Q: What does r2SCAN+U+rVV10 give for Nb₂FeO₇ (P2/c, #13)?
A: The theoretical smallest valence-to-conduction band separation at the same k-point is 0.64 eV.

Task: estimate the HSEsol result for IrLiP₂ (P6₃/mmc, #194).
Answer: magnetization M 0.00 μB per atom

Task: estimate the r2SCAN result for K6Be4O(CO3)6 (R-3).
Answer: mean atomic volume 14.1 Å3/atom
As measured, it has a volume of 14.10 Å³/atom (diffraction).

Q: What does r2SCAN give for SrC2 (P2)?
A: The magnetization M is 0.00 μB per atom.

Task: estimate the PBEsol result for CoFeHfH₃ (C2, #5).
Answer: B_0 174 GPa

Q: What does r2SCAN give for LuZrMnB6 (Pbam)?
A: The ρ is 7.47 g/cm^3, the formation energy with respect to competing phases is 7 meV/atom, the cohesive energy per atom is 6.41 eV atom⁻¹ and the DOS at the Fermi level is 0.13 per eV per atom.

Q: What does r2SCAN+U+rVV10 give for Mn2Sn2O5 (P-1)?
A: The ρ is 5.71 g/cm^3 and the formation energy with respect to competing phases is 34 meV/atom.

Task: estimate the r2SCAN+rVV10 result for CaIn2As2 (R-3m).
Answer: shear elastic modulus 34 GPa and Young's modulus (Y) 85 GPa

Q: What does r2SCAN+U give for VMn₂F₆ (P3̄1m, #162)?
A: The magnetization M is 0.78 μB per atom.

Q: What does r2SCAN give for SrCuScF6 (P-1)?
A: The ΔE_f is -3.54 eV atom⁻¹.

Task: estimate the SCAN result for AlPO4 (I-4).
Answer: ΔE_f -2.89 eV atom⁻¹
Experiment gives AlPO4 (phase not stated) a formation enthalpy of -1733 kJ/mol (298 K).

Q: What does r2SCAN+rVV10 give for Bi₃GdO₆ (Pa3̄, #205)?
A: The ρ is 8.57 g/cm^3, the formation energy with respect to competing phases is 94 meV/atom and the cohesive energy per atom is 4.78 eV atom⁻¹.

Q: What does HSE06 give for AgO (P21/c)?
A: The theoretical smallest valence-to-conduction band separation at the same k-point is 1.35 eV and the ρ is 7.35 g/cm^3.
As measured, it has a density of 7.4 g/cm³ (pycnometer).

Task: estimate the r2SCAN+rVV10 result for Pt9SiP20 (P21/c).
Answer: mean atomic volume 15.6 Å3/atom

Task: estimate the r2SCAN result for Ni₂Ba₃P₄ (P4₁2₁2, #92) (without spin polarization).
Answer: ΔE_f -0.88 eV atom⁻¹

Q: What does r2SCAN+rVV10 give for Ag₅S₃ (C2, #5)?
A: The ρ is 6.66 g/cm^3, the formation energy with respect to competing phases is 19 meV/atom, the cohesive energy per atom is 3.22 eV atom⁻¹ and the DOS at the Fermi level is 0.06 per eV per atom.

Task: estimate the r2SCAN+rVV10 result for PtSiSb₂ (C2/c, #15).
Answer: mean atomic volume 22.0 Å3/atom

Q: What does r2SCAN give for GaTaO2 (Cmmm) (no spin)?
A: The ρ is 7.53 g/cm^3, the cohesive energy per atom is 6.17 eV atom⁻¹ and the DOS at the Fermi level is 0.126 per eV per atom.

Task: estimate the r2SCAN+rVV10 result for AgBi3 (Pm).
Answer: magnetization M 0.00 μB per atom

Task: estimate the an optimally tuned hybrid (PBE-based) result for LiCuTe (P4/nmm).
Answer: tuned short-range Hartree–Fock exchange fraction 31.1 % and WF spread Ω for the orbital used to tune the hybrid 3.15 Å²

Task: estimate the r2SCAN result for MgB₁₂H₉ (P1, #1).
Answer: ΔE_f -0.25 eV atom⁻¹

Task: estimate the r2SCAN+rVV10 result for SnFeMnSe₃ (P2₁/m, #11).
Answer: maximum on-site magnetic moment 4.37 Bohr magnetons, magnetization 0.00 T, magnitude of the spin polarisation of the Fermi-level density of states 0.00 % and energy change from FM to the most stable non-FM ordering -148 meV per magnetic atom

Q: What does r2SCAN+rVV10 give for In₂Se₃ (P3̄m1, #164)?
A: The B_0 is 35 GPa.
In experiments on In2Se3 (beta' (monoclinic, layered), C2/m), the bulk modulus is 41.7 GPa (powder, synchrotron XRD in diamond anvil cell).

Q: What does r2SCAN give for BePN₂ (Aea2, #41)?
A: The mean atomic volume is 9.1 Å3/atom.